| Formula | Space group | System | Theory | Remark | Result | expt. |
|---|---|---|---|---|---|---|
| Zn3Mg2SeTe4 | R3m | - | PET-OMAD-S+D3(BJ) (machine-learned potential) | - | shear modulus (Hill average) 17.11 GPa; Young's modulus (Hill average) 45.89 GPa; Poisson's ratio (Hill average) 0.341; longitudinal speed of sound in a polycrystal 3.770 km/s; transverse speed of sound in a polycrystal 1.850 km/s; elastic Debye temperature 204.4 K | - |
| Sn8AuCo | C222 | - | SevenNet-0 (machine-learned potential) | without LO-TO splitting | highest zone-center phonon 161 cm-1 | - |
| WPI | P-6m2 | - | PET-OMat-S (machine-learned potential) | doubtful: it includes the strain energy of another functional's geometry | formation energy 0.41 eV/atom | - |
| Ga5InN6 | P3m1 | biaxially strained by +1.5% in the (0001) plane | r2SCAN meta-GGA | - | electron effective mass 0.15 m_e | - |
| Co3Te4 | Fd-3m | - | DFT (PBE) | - | volume 21.0 Å³/atom | - |
| WTi2VO8 | Pmmm | -1.5% uniaxial strain along [100], other dimensions held | PW91 | - | magnetic moment 0.16 μB/atom | - |
| rutile MgF2 | P4_2/mnm | uniaxial strain ε = -1.5% along [100] | SevenNet-0 (machine-learned potential) | without LO-TO splitting | highest zone-center phonon 471 cm-1 | unstrained MgF2 (P42/mnm): highest zone-centre phonon = 515 cm⁻¹ (polarized Raman scattering at room temperature) |
| Ti2LaNaO6 | P4/mmm | - | HSE03 | - | computed smallest direct gap 3.360 eV | - |
| FeMnCaP2 | I-4m2 | - | DFT (PBEsol) | doubtful | largest spin moment on one atom 0.347 μB | - |
| spinel Ga2MgO4 | - | - | DFT (PBEsol) | - | formation energy -2.21 eV/atom | - |
| CaNa2NI | P4/mmm | uniaxial strain ε = +1.5% along [100] | DFT (PBE) | - | volume 23.6 Å³/atom | - |
| ReTe2 | P-3m1 | - | rev-vdW-DF2 | - | volume 25.3 Å³/atom | - |